Compound, Symmetry, Functional, Bulk modulus [GPa], experiment
Y2AuSe, Cmcm, r2SCAN, 84, -
Ca2ZnGa3, Cm, r2SCAN, 56, -
SrRhGa4Ge2, P4/mmm, r2SCAN, 80, -
Ga16 La7 Mo1 O36, No. 8, r2SCAN, 132, -
B1 Ce1 Ru2, No. 62, r2SCAN, 142, -
Ga24 Nb7 Zr1, No. 123, r2SCAN, 133, -
Al1 C1 O1 Sc1, No. 186, r2SCAN+rVV10, 188, -
Ag1 Ga1 Y2, No. 225, r2SCAN, 72, -
Zr3PbC2, P63/mmc, r2SCAN, 148, -
Eu3 Tl2, No. 15, r2SCAN+rVV10, 32, -
Ga1 Pd6 Pt3, No. 11, r2SCAN, 205, -
Cs1 O1 Se2 Ti2, No. 123, r2SCAN, 52, -
β-molybdenum diboride, -, r2SCAN+rVV10, 315, "bulk modulus 299 GPa (powder, synchrotron XRD in a diamond anvil cell)"
C4 Mo1 Ta4, No. 156, r2SCAN, 310, -
dipotassium tellurate, No. 139, r2SCAN, 77, -
Ti1 V1, No. 11, r2SCAN, 111, -
FeGa2Al6, P4/nbm, r2SCAN, 84, -
Cs2 Na1 Sb1, No. 194, r2SCAN+rVV10, 13, -
Rh1 W31, No. 225, r2SCAN, 319, -
LiZnGe, P-6m2, r2SCAN, 59, -
Mg1 O2 Zn1, No. 26, r2SCAN, 137, -
wurtzite indium(III) phosphide, No. 186, r2SCAN, 68, InP (F-43m): bulk modulus 71 GPa (from measured elastic constants)
Cd1 Cu2 Se2 Sn1 Te2, No. 5, r2SCAN+rVV10, 57, -
Co2VSi, Fm-3m, r2SCAN, 242, -
Rh3Bi2S2, C2/m, r2SCAN, 70, -
Ta14 Ti1 W1, No. 65, PBEsol, 208, -
Al1 Fe1 Lu1, No. 38, r2SCAN, 94, -
N2 O1 Zr6, No. 162, r2SCAN+rVV10, 174, -
NiOsO4, Cmmm, r2SCAN, 198, -
Cu2 Nb1 Ni5, No. 139, r2SCAN, 208, -
θ-aluminium oxide, No. 12, PBEsol, 192, "Al2O3 (R-3c): bulk modulus 250 GPa (ceramic, hot-pressed, density 3.92 g/cm3, ultrasonic velocity)"
B2 Co9 Si4, No. 121, r2SCAN, 238, -